DFT results

[DFT-HSE06] Ac₂MgHfO₆ (P2₁/c, No. 14): electronic permittivity = 4.12, lowest optical vibration at Γ = 51 cm⁻¹, highest vibration at Γ, with the longitudinal shift = 782 cm⁻¹, mean frequency of the polar vibrations = 117 cm⁻¹
[r²SCAN+rVV10] Mo₂Si₃ (I4/mmm, No. 139): net moment = 0.00 μB/atom
[r²SCAN+rVV10] Ba3Hg2Sb4 (C2/m): width of the hyperbolic range of photon energy = 0.00 eV, chroma C* = 1, lightness L* = 73, redness a* = 0.00, yellowness b* = 0.00, share of sunlight that a flat surface absorbs = 59 %
[DFT-r2SCAN] rock-salt YSb: phonon-limited resistivity at 300 K = 24.2 μΩ cm
[an optimally tuned hybrid with spin-orbit coupling] CsGe₂Br₅ (Cm, No. 8): calculated band gap = 2.64 eV
[DFT-r2SCAN] GdCo₄B₄ (P4₂/n, No. 86): largest atomic moment = 6.99 μB, magnetisation = 0.00 T, size of the spin polarisation at Fermi level = 0.0 %, lead of parallel spins over the best other order = -5 meV per magnetic atom
[DFT-r2SCAN] LaZr₂Si₂ (Cmmm, No. 65): volume = 22.4 Å³/atom
[HSE06, on the structure from r²SCAN, of the electrons alone, at long wavelengths] M'-YTaO₄: birefringence in HSE06 = 0.084, refractive index in HSE06 = 2.020
[DFT-r2SCAN] ScTiB₄ (P6/mmm, No. 191): calculated band gap = 0.00 eV
[a calculation of masses (PBEsol's bands fitted to HSE06's, without spin-orbit coupling)] BaSrSnO₄ (I4mm, No. 107), carriers: electrons: least vertical distance from the electrons' band to the next, near its edge, in HSE06 = 1.56 eV
[DFT-HSE06] Na₂Pd₃O₄ (Immm, No. 71): calculated band gap = 1.98 eV
[DFT-HSE06] Ba2B3S6Cl (R32): calculated least direct gap = 4.08 eV, density = 2.56 g/cm³, energy above competing phases = 22 meV/atom
[DFT-HSE06] ZnCN₂ (R-3m, No. 166): calculated band gap = 3.48 eV; vs experiment: ZnCN2 (I-42d): band gap = 4.32 eV (indirect gap)
[PBEsol, harmonic] HfTe (P-6m2, No. 187), element: Te: root-mean-square displacement of Te along one axis at 298 K by PBEsol = 0.065 Å
[r²SCAN+rVV10] Cs₂AgRhCl₆ (Fm-3m, No. 225): density = 4.45 g/cm³, energy above competing phases = -14 meV/atom, cohesive energy = 3.36 eV/atom
[DFT-r2SCAN] Zr₂TlN (P6₃/mmc, No. 194): volume = 17.7 Å³/atom
[DFT-r2SCAN] Sr₂UN₃Br (P2₁/c, No. 14): density = 6.37 g/cm³, energy above competing phases = 75 meV/atom, cohesive energy = 5.13 eV/atom
[r²SCAN+D4] LiTi₂N₃ (P-3m1, No. 164): energy of formation = -1.67 eV/atom
[DFT-r2SCAN] B2 YIn (Pm-3m, No. 221): net moment = 0.00 μB/atom
[DFT-r2SCAN] Ac3GaO6 (P21/c): net moment = 0.00 μB/atom
[r²SCAN, from the optical spectrum] MoP₂ (Cmc2₁, No. 36), wavelength: 633, thickness: 10: plasma energy of the free electrons = 2.09 eV
[DFT-r2SCAN] YbNi₂P₂ (I4/mmm, No. 139): net moment = 0.00 μB/atom
[r²SCAN+rVV10] RhI₂Cl (C2/m, No. 12): hole mass in the heaviest direction = 3.08 mₑ, holes' distance to the next band at their edge = 0.53 eV, electrons' least distance to the next band, among the states near their edge = 0.18 eV, holes' least distance to the next band, among the states near their edge = 0.28 eV, electron mass in the lightest direction within the layers = 1.08 mₑ, ratio of the heaviest to the lightest electron mass within the layers = 1.3
[PBEsol, at 300 K with vibrations] La4Pb3 (I-43d): volume at 300 K with vibrations by PBEsol = 33.61 Å³ per atom; vs experiment: volume = 33.81 Å³/atom (diffraction)